Calculations on Al3 Pd1 Ti2 [R-3m] with DFT (r2SCAN) yield a lattice parameter a of 5.203 angstrom, a c-axis lattice parameter of 12.10 angstrom, a ρ of 4.971 g/cm3 and a mean NN distance of 2.650 angstrom.

Calculations on As2 In7 Sb5 [R3m] with DFT-PBEsol yield a lattice parameter a of 4.528 angstrom, a c-axis lattice parameter of 77.52 angstrom, a ρ of 5.654 g/cm3, a mean NN distance of 2.740 angstrom, a smallest first-neighbour distance of antimony of 2.796 angstrom and a longest center-to-vertex distance in the Sb coordination polyhedron of 2.835 angstrom.

With HSE06+D3, we obtain for α-CO (1.5 GPa) a lattice parameter a of 5.216 angstrom, a ρ of 1.311 g/cm3, a mean NN distance of 1.130 angstrom, a smallest first-neighbour distance of oxygen of 1.130 angstrom and a longest center-to-vertex distance in the O coordination polyhedron of 1.130 angstrom. Experiment gives CO (P213) at ambient pressure a = 5.64 Å (X-ray diffraction). Experiment gives CO (solid, P213) at ambient pressure a density of 1.05 g/cm³ (corrected to 0 K).

Calculations on As1 Bi1 O6 Sr1 [P312] (biaxial ε∥ = -2.4%, (0001) plane) with hybrid DFT (HSE06) yield a lattice parameter a of 5.093 angstrom, a c-axis lattice parameter of 5.512 angstrom, a ρ of 6.269 g/cm3, a mean NN distance of 1.933 angstrom, a smallest first-neighbour distance of strontium of 2.528 angstrom and a longest center-to-vertex distance in the Sr coordination polyhedron of 2.528 angstrom.

With DFT (r2SCAN), we obtain for half-Heusler TiPtGe (3 GPa) a lattice parameter a of 5.916 angstrom, a ρ of 10.12 g/cm3, a mean NN distance of 2.562 angstrom, a smallest first-neighbour distance of germanium of 2.562 angstrom, a longest center-to-vertex distance in the Ge coordination polyhedron of 2.562 angstrom and a change in cell volume of -1.697 %. Experimentally, TiPtGe (F-43m) at ambient pressure has a = 5.935 Å (powder, diffraction).

Calculations on MgAl2TiO6 [R3] with hybrid DFT (HSE06) yield a lattice parameter a of 4.909 angstrom, a c-axis lattice parameter of 13.25 angstrom, a ρ of 4.001 g/cm3, a mean NN distance of 1.884 angstrom, a smallest first-neighbour distance of titanium of 1.895 angstrom and a longest center-to-vertex distance in the Ti coordination polyhedron of 2.028 angstrom.

Calculations on Ag2 Au4 Cd1 Zn1 [I4/mmm] (uniaxially strained by +1% along [110]) with DFT (r2SCAN) yield a lattice parameter a of 4.210 angstrom, a c-axis lattice parameter of 15.64 angstrom, a ρ of 14.16 g/cm3, a mean NN distance of 2.852 angstrom, a smallest first-neighbour distance of zinc of 2.833 angstrom and a longest center-to-vertex distance in the Zn coordination polyhedron of 2.999 angstrom.

With DFT (r2SCAN), we obtain for Ir (biaxial ε∥ = +1.6%, (111) plane) a lattice parameter a of 3.875 angstrom, a ρ of 21.94 g/cm3, a mean NN distance of 2.718 angstrom, a smallest first-neighbour distance of iridium of 2.718 angstrom, a longest center-to-vertex distance in the Ir coordination polyhedron of 2.762 angstrom and an out-of-plane strain normal to (111) of -0.865 %. Experimentally, unstrained Ir (Fm-3m) has a = 3.83 Å. Experimentally, unstrained Ir (cubic, Fm-3m) has a density of 22.5 g/cm³.

Calculations on ordered Sn0.125Ge0.625Si0.25 [Cmm2] with DFT (r2SCAN) yield a lattice parameter a of 8.091 angstrom, a b-axis length of 8.110 angstrom, a c-axis lattice parameter of 5.728 angstrom, a ρ of 4.754 g/cm3, a mean NN distance of 2.458 angstrom and a smallest first-neighbour distance of germanium of 2.434 angstrom.

With DFT (r2SCAN), we obtain for As3 S1 Sc4 [Cmmm] (biaxial ε∥ = -1%, (001) plane) a lattice parameter a of 7.583 angstrom, a b-axis length of 10.71 angstrom, a c-axis lattice parameter of 3.850 angstrom, a ρ of 4.637 g/cm3, a mean NN distance of 2.676 angstrom and a smallest first-neighbour distance of scandium of 2.670 angstrom.

With r2SCAN+D3(BJ), we obtain for As2OS2 [P1] a lattice parameter a of 4.377 angstrom, a b-axis length of 5.484 angstrom, a c-axis lattice parameter of 8.744 angstrom, a ρ of 3.694 g/cm3, a mean NN distance of 2.083 angstrom and a mean S–neighbor distance (2 nearest neighbors) of 2.299 angstrom.

With DFT (r2SCAN), we obtain for Cd1 Mo1 N2 [P63/mmc] a lattice parameter a of 2.971 angstrom, a c-axis lattice parameter of 11.78 angstrom, a ρ of 8.720 g/cm3 and a mean NN distance of 2.194 angstrom.